First-principles data

According to GGA-PBE, YScGa$_2$N$_4$ (space group Cm) (6 GPa) has a volume of 11.4 Å^3/atom. According to GGA-PBEsol, ordered AlP$_{0.5}$As$_{0.5}$ (space group R3m) (-3% axial strain in the [0001] direction) has a volume of 21.3 Å^3/atom. At the GGA-PBE level, an isolated sheet of ordered W$_{0.25}$Mo$_{0.75}$O$_3$ (remark: doubtful) shows an E$_{vac}$ − E$_{VBM}$ of 8.54 eV. At the PBE+U level, Sr$_3$Mn$_2$O$_6$ (space group R-3c) shows a unit cell dimension a of 9.707 Å and a cell length c of 11.13 Å. According to GGA-PBEsol, Pb$_2$TiSnO$_6$ (space group Pmm2) (strained +1.8% in shear between [010] and [001]) has a CBM effective mass of 0.58 m_0. According to PBE+D3(BJ), TiSn$_2$S$_6$ (space group P-3m1) (+1.2% (0001) biaxial strain) has a unit cell dimension a of 3.621 Å, a cell length c of 17.01 Å, a density of 4.105 g/cm^3, an avg. NN distance r$_{NN}$ of 2.537 Å, a minimum first-shell coordination distance d$_{min}$ of Ti of 2.471 Å and a longest Ti–X distance (X = first-shell neighbor) of 2.471 Å. According to LDA, NbV$_3$O$_8$ (space group C2/m) (remark: doubtful: it includes the strain energy of another functional's geometry) has a formation enthalpy of -2.75 eV/atom. According to optB88-vdW, LiNbO2 (space group P63/mmc) (+2% biaxial strain in the (11-20) plane, other dimensions held) has a CBM effective mass of 1.46 m_0. According to PBEsol+D3, orthorhombic barium bromide (space group Pnma) has a calculated direct band gap of 4.393 eV. According to SevenNet-0 (machine-learned potential), ordered GaAs$_{0.25}$P$_{0.75}$ (space group P-43m) has a formation enthalpy of -0.41 eV/atom. According to GGA-PBEsol, TiCo (space group Pm-3m) (-4.5% (001) biaxial strain) (remark: doubtful) has a calculated band gap of 0.00 eV. Experiment gives unstrained TiCo (Pm-3m) a band gap of 0 eV (a metal, no gap). According to PBE+D3(BJ), wurtzite zinc(II) oxide (space group P6$_3$mc) has a polycrystalline shear modulus in the Voigt-Reuss-Hill approximation of 38.28 GPa, a Young's modulus (Voigt–Reuss–Hill average) of 105.1 GPa, a C$_{11}$ of 191.8 GPa, a C$_{12}$ of 117.9 GPa and a C$_{13}$ of 103.8 GPa. When ZnO (P63mc) is measured, the shear modulus is 45.6 GPa (ceramic, pore-free), the Young's modulus is 123 GPa, the C11 is 207 GPa (hexagonal, single crystal, 293 K, ultrasonic), the C12 is 120 GPa (zincite, single crystal, 298 K) and the C13 is 105.1 GPa (single crystal, 300 K). According to LDA, NbReS$_4$ (space group P-6m2) (remark: doubtful: it includes the strain energy of another functional's geometry) has a formation enthalpy of -0.88 eV/atom. At the PET-OMat-S (machine-learned potential) level, w-boron nitride (-0.8% (10-10) biaxial strain) shows a volume of 5.9 Å^3/atom. In experiments on unstrained BN (F-43m), the volume is 5.91 Å³/atom (diffraction). At the MACE-MPA-0 (machine-learned potential) level, zincblende zinc sulphide shows a volume of 20.2 Å^3/atom. As measured, it has a volume of 19.09 Å³/atom (diffraction). At the r²SCAN level, MoAg (space group Cmmm) (-0.8% (100) biaxial strain) shows a longest Mo–X distance (X = first-shell neighbor) of 3.088 Å and a relative change in the (100) interplanar spacing of 1.306 %.